DFT results

MnAg (R-3m)
functional: r2SCAN
remark: not the ground state
calculated bandgap: 0.00 eV

TaTiC2 (No. 123), at a pressure of 5 GPa
functional: WC
calculated bandgap: 0.00 eV

CsKI2 (No. 164)
functional: HSE06@PBE
calculated bandgap: 4.66 eV

TiW3 (C2/m), +2% uniaxial strain along [010]
functional: SCAN
calculated bandgap: 0.00 eV

rhombohedral perovskite BiAlO3, at a pressure of 2.5 GPa
functional: HSE06@PBE
calculated bandgap: 4.02 eV

ScRh6C2S2 (Pm), on the lattice of ScRh6C2Se2
functional: PBEsol
calculated bandgap: 0.00 eV

Ga2PAs (No. 115), using the In2PAs cell parameters
functional: HSE06
calculated bandgap: 0.22 eV
expt.: unstrained Ga2PAs (alloy, F-43m): band gap 2.0 eV (300 K)

Lu4IrAuAg2 (No. 166), uniaxially strained by -3.6% along [0001]
functional: r2SCAN+rVV10
calculated bandgap: 0.00 eV

NbWO5 (No. 38), -2.4% (001) biaxial strain
functional: PBEsol
calculated bandgap: 0.00 eV

K2TaNbO6 (No. 123), applied [100]–[001] shear of +2.4%
functional: HSE06@PBE
calculated bandgap: 3.48 eV
expt.: unstrained KTa0.5Nb0.5O3 (alloy): band gap 3.6 eV

PbSnAs2 (No. 160), at a pressure of 1 GPa
functional: PBE+D3(BJ)
remark: doubtful: the gap is so narrow that the bands may be crossed or inverted
calculated bandgap: 0.04 eV

In3Ag5O4 (No. 6)
functional: PBE
calculated bandgap: 0.00 eV

LiBeSb (No. 186)
functional: HSE03
calculated bandgap: 1.17 eV

ThOSe (thorium oxyselenide) (No. 129), using the ThOTe cell parameters
functional: PBE0
calculated bandgap: 2.67 eV
expt.: unstrained ThOSe (P4/nmm): band gap 1.65 eV (single crystal, single-crystal optical absorption)

SnO2 (tin dioxide) (No. 154), using the TiO2 cell parameters
functional: mBJ
calculated bandgap: 3.91 eV
expt.: unstrained SnO2 (phase not stated): band gap 3.6 eV (macroscopic bulk)

HfZr2TiO8 (C222), +0.8% uniaxial strain along [001]
functional: PBEsol0
calculated bandgap: 5.28 eV